Crystal, Space group, Case, Method, Remark, Formation energy [eV/atom], experiment
CsRbNaScF6, P4/nmm, -, GGA-PBE, -, -3.3, -
AlBNP, P3m1, -, rev-vdW-DF2, -, -0.4, -
MnFe, Pm-3m, -, PET-OMat-S (machine-learned potential), -, 0.1, -
Mg3Cd2ZnSe6, P1, "P1 chemical order, 60% hetero-pairs", DFT-LDA, doubtful: it includes the strain energy of another functional's geometry, -0.9, -
Lu3Mn2O7, I4/mmm, -, PBE+U, -, -2.9, -
β-Si3N4, P6_3/m, -, GGA-PBEsol, -, -1.3, "formation enthalpy -828 kJ/mol (powder, 298.15 K, fluorine combustion calorimetry)"
GeSb2S4, R-3m, -, rVV10, -, -0.1, -
LiTaF3, P63/mmc, -, LAK, doubtful: it includes the strain energy of another functional's geometry, -2.2, -
AgGaSSe, I2_12_12_1, -, GGA-PBEsol, -, -0.5, -
cubic PbHfO3, Pm-3m, started as Pm-3m, GGA-PBE, -, -2.5, -
GaSbSeTe2, Imm2, -, MACE-MPA-0 (machine-learned potential), -, -0.1, -
In4PAsSb2, I-4, -, PET-OMat-S (machine-learned potential), -, -0.2, -
Sb4SeTe5, P1, -, PET-OMat-S+D3(BJ) (machine-learned potential), -, -0.1, -
BaFe2PAs, I4mm, -, GGA-PBE, doubtful: it includes the strain energy of another functional's geometry, -0.6, -
RhCo2Ag, P3m1, -, SCAN, -, 0.2, -
Zn4GeSi3N8, P-4, -, DFT-LDA, -, -1.0, -
ZnMnSe2, R3m, -, GGA-PBE, -, -0.5, -
SnIn2S2Te2, I-4m2, -, GGA-PBE, -, -0.2, -
PbTiS3, R3m, -, rev-vdW-DF2, -, -1.0, -
Ba2ZrPbO6, P4/mmm, -, GGA-PBE, doubtful: it includes the strain energy of another functional's geometry, -2.5, -
MgS3, Pmm2, -, GGA-PBE, -, -0.4, -
VPt2Si3, Pmc2_1, -, TPSS, doubtful: it includes the strain energy of another functional's geometry, -0.6, -
MoNbSi4, Amm2, -, PET-MAD-S 1.6 (machine-learned potential), doubtful: it relaxed to a cell whose proportions differ from the given one's by over 8%, -0.3, -
Mg3GeZn2O6, P1, -, MACE-MPA-0 (machine-learned potential), -, -2.0, -